Q: What does DFT-PBEsol give for Ni<sub>3</sub>PdPt<sub>4</sub> (space group I4/mmm) (+1.5% biaxial strain in the (110) plane)?
A: The DOS near E<sub>F</sub> (about ±0.2 eV) is 1.526 states/eV per atom, the DOS spin polarization near E<sub>F</sub> is -37.31 %, the largest local spin magnetic moment μ<sub>spin</sub> is 0.760 Bohr magnetons, the E(ε) − E(0) is 7.141 meV per atom and the average in-plane stress (σ<sub>xx</sub> + σ<sub>yy</sub>)/2 (tensile > 0) is 5.758 GPa.

Q: What does DFT-r2SCAN give for anosovite-type tantalum(V) nitride (-3% uniaxial strain along [100])?
A: The lattice parameter a is 3.764 angstrom, the lattice parameter b is 10.41 angstrom, the unit cell dimension c is 10.41 angstrom, the mass density is 9.987 g/cm^3, the ⟨d<sub>NN</sub>⟩ is 1.986 angstrom and the minimum first-shell coordination distance d<sub>min</sub> of N is 1.956 angstrom.
Experimentally, Ta3N5 (Cmcm) has a = 3.893, b = 10.264, c = 10.264 Å (diffraction, on the paper's own axes). Experimentally, unstrained Ta3N5 (Cmcm) has a density of 9.85 g/cm³.

Q: What does PET-OMAD-S (machine-learned potential) give for Mg<sub>2</sub>Pb<sub>3</sub>S<sub>3</sub>Se<sub>2</sub> (space group Imm2) (+2% biaxial strain in the (001) plane, other dimensions held)?
A: The E(ε) − E(0) is 7.021 meV per atom and the average in-plane stress (σ<sub>xx</sub> + σ<sub>yy</sub>)/2 (tensile > 0) is 2.245 GPa.

Task: estimate the HSE06+D3(BJ) result for BrClH<sub>4</sub>Hg<sub>2</sub>N<sub>2</sub> (space group Pmm2).
Answer: calculated VBM–CBM gap 3.55 eV